{"formula": "CFe₂MnSc", "sg": "P4/mmm", "case": "neutral interstitial hydrogen atom, 40-atom cell", "xc": "PBEsol+DMFT", "largest lasting magnetic moment of any d shell in the paramagnetic regime [μ_B]": 1.334, "largest unscreened (instantaneous) d-shell local moment [μ_B]": 2.235}
{"formula": "Mg₃Rh₄Ti(101̄0) slab", "sg": "R3̄m", "case": "5.0 Å film", "xc": "LDA", "DOS near EF (about ±0.2 eV) [states/eV per atom]": 0.517}
{"formula": "kesterite-type copper zinc tin sulfide", "case": "palladium atom occupying a tin lattice site, 1 in 4", "xc": "r2SCAN", "lattice parameter a [Å]": 5.422, "unit-cell edge length c [Å]": 10.60, "average nearest-neighbor distance at the 4-coordinate dopant site [Å]": 2.347, "relative change in mean atomic volume [%]": -1.756}
{"formula": "AlNbNi₂", "sg": "P6₃/mmc", "case": "zinc atom occupying an aluminum lattice site, 1 in 8", "xc": "PET-MAD-S 1.6 (machine-learned potential)", "substitution energy [eV]": 0.9}
{"formula": "AlBaPdSr", "sg": "R3m", "case": "nickel atom occupying an aluminum lattice site, 1 in 7", "xc": "PET-OMat-S (machine-learned potential)", "substitution energy [eV]": 0.5}
{"formula": "Al3GaN4", "sg": "P3m1", "case": "neutral N vacancy (site 4 of 4), 32-atom cell", "xc": "HSE06", "theoretical energy gap between occupied and unoccupied states [eV]": 0.000}
{"formula": "SrTeO4", "sg": "Pbcn", "case": "(100) surface, 8.4 Å film", "xc": "r2SCAN", "ionization potential [eV]": 6.7}
{"formula": "Ca₄Mg(001) slab", "sg": "P4̄2₁c", "case": "15.4 Å film", "xc": "HISS", "remark": "doubtful: it includes the strain energy of another functional's geometry", "E_surf [J/m2]": 0.6}
{"formula": "Pd₅Pt₄Zn₄(110) slab", "sg": "I4/m", "case": "20.5 Å film", "xc": "r2SCAN", "DOS near EF (about ±0.2 eV) [states/eV per atom]": 0.553}
{"formula": "Al₃Ir(100) slab", "sg": "P4₂/mnm", "case": "13.1 Å film", "xc": "PBEsol", "E_surf [J/m2]": 2.0}
{"formula": "Sc6TeSSe", "sg": "Cm", "xc": "SG4", "remark": "doubtful: it includes the strain energy of another functional's geometry", "E_f [eV atom⁻¹]": -1.0}
{"formula": "BaIr(112̄0) slab", "sg": "R3̄m", "case": "8.7 Å film", "xc": "HSE06", "remark": "doubtful", "work function φ [eV]": 2.5}
{"formula": "alpha-cristobalite germania", "case": "gallium atom occupying a germanium lattice site, 1 in 8", "xc": "PBEsol+D3(BJ)", "remark": "doubtful: it includes the strain energy of another functional's geometry", "substitution energy [eV]": 2.0}
{"formula": "Al₂InTi₃", "sg": "P4/mmm", "xc": "PET-MAD-S 1.6 (machine-learned potential)", "elastic constant C44 [GPa]": 89.76, "Poisson's ratio νH in the Hill approximation": 0.251, "aggregate compressional wave velocity VP [km/s]": 6.136, "polycrystalline transverse sound velocity [km/s]": 3.539, "Debye temperature from elastic constants [K]": 454.3}
{"formula": "Sr4Cu4Si7Ge", "sg": "Cm", "xc": "PBEsol", "theoretical electronic band gap [eV]": 0.0}
{"formula": "Cu₃Rh₃S₈", "sg": "R3̄m", "xc": "PBEsol", "DOS near EF (about ±0.4 eV) [states/eV per atom]": 0.634, "GH [GPa]": 28.11, "aggregate Young's modulus Y (VRH) [GPa]": 78.14, "elastic constant C11 [GPa]": 164.2, "elastic constant C12 [GPa]": 98.26, "elastic constant C13 [GPa]": 100.2}
{"formula": "Nb₄W₅", "sg": "I4/mmm", "xc": "r2SCAN+D3(BJ)-ATM", "DOS near EF (about ±0.2 eV) [states/eV per atom]": 0.565}
{"formula": "ordered NaAl₀.₅Ga₀.₅PH", "sg": "Cm", "xc": "PBEsol+D3(BJ)", "remark": "doubtful: it includes the strain energy of another functional's geometry", "enthalpy of mixing ΔH_mix from the P63mc end members NaAlPH and NaGaPH [meV per atom]": 1.306}
{"formula": "Fe2CoSn3", "sg": "Cmmm", "xc": "r2SCAN", "theoretical electronic band gap [eV]": 0.0}
{"formula": "ordered Cd₀.₈Hg₀.₂S₀.₈Se₀.₂(010) slab", "sg": "Imm2", "case": "6.3 Å film", "xc": "HSE06", "E_surf [J/m2]": 0.4}
{"formula": "theta-aluminum oxide(100) slab", "sg": "C2/m", "case": "17.2 Å film", "measured": "bulk Al2O3 (θ, C2/m): band gap = 7.4 eV", "xc": "r2SCAN", "theoretical electronic band gap [eV]": 5.2}
{"formula": "Y3CuAg2", "sg": "P4/mmm", "xc": "AM05", "theoretical electronic band gap [eV]": 0.0}
{"formula": "Ag₂Br₃Cs", "sg": "Cmcm", "xc": "r2SCAN", "lattice parameter a [Å]": 10.58, "b-axis length [Å]": 13.57, "unit-cell edge length c [Å]": 5.817, "mass per unit volume [g cm⁻³]": 4.678, "average distance from each atom to its closest neighbor [Å]": 2.868, "mean interatomic distance between bromine and its 2 nearest neighbouring atoms [Å]": 2.716}
{"formula": "AgHS", "sg": "C2/m", "xc": "M06-2X", "theoretical width of the largest electronic gap close to EF [eV]": 4.505, "theoretical energy gap between occupied and unoccupied states [eV]": 4.505}
{"formula": "cesium lead tribromide", "sg": "Cmcm", "measured": "CsPbBr3 (Pnma): hole mass = 0.26 m_e (angle-resolved photoelectron spectroscopy), Young's modulus = 15.8 GPa", "xc": "PBEsol", "mh* (harmonic average over directions) [mₑ]": 0.586, "GH [GPa]": 6.80, "aggregate Young's modulus Y (VRH) [GPa]": 17.98, "Poisson's ratio νH in the Hill approximation": 0.321, "aggregate compressional wave velocity VP [km/s]": 2.235, "polycrystalline transverse sound velocity [km/s]": 1.147}
{"formula": "SrCaAuN", "sg": "Cmcm", "xc": "PET-OMAD-S+D3(BJ) (machine-learned potential)", "V/N [Å^3/atom]": 20}
{"formula": "Fe₃Ge₂", "sg": "C2/m", "case": "cobalt atom occupying an iron lattice site, 1 in 18", "xc": "PBEsol", "DOS near EF (about ±0.4 eV) [states/eV per atom]": 0.781, "spin polarization near EF [%]": -44.29, "net μ_spin per cell [μ_B]": 28.09, "largest on-site spin moment [μ_B]": 1.783}
{"formula": "Au₈Pd₂Y(100) slab", "sg": "C2/m", "case": "21.6 Å film", "xc": "HSE06", "work function φ [eV]": 4.8}
{"formula": "Ga₂Ni₄SrY₂(001) slab", "sg": "C2/m", "case": "7.8 Å film", "xc": "PBEsol", "work function φ [eV]": 3.2}
{"formula": "AuCoSn₄", "case": "(101̄0)-oriented film, about 8 Å thick ({211} on the underlying cubic axes), with Bi for the outermost Sn", "xc": "optB86b-vdW", "remark": "doubtful: a label or description may not fit the structure that was computed", "DOS near EF (about ±0.2 eV) [states/eV per atom]": 0.531}
{"formula": "Mg₄O₇Zn₃", "sg": "R3", "case": "neutral oxygen vacancy (site 2 of 3), 28-atom cell", "xc": "r2SCAN", "theoretical width of the largest electronic gap close to EF [eV]": 3.050, "theoretical energy gap between occupied and unoccupied states [eV]": 3.050}
{"formula": "CdI2-type zirconium ditelluride", "case": "hafnium atom occupying a zirconium lattice site, 1 in 9", "xc": "HSE06+D3(BJ)", "remark": "doubtful: it includes the strain energy of another functional's geometry", "substitution energy [eV]": 0.2}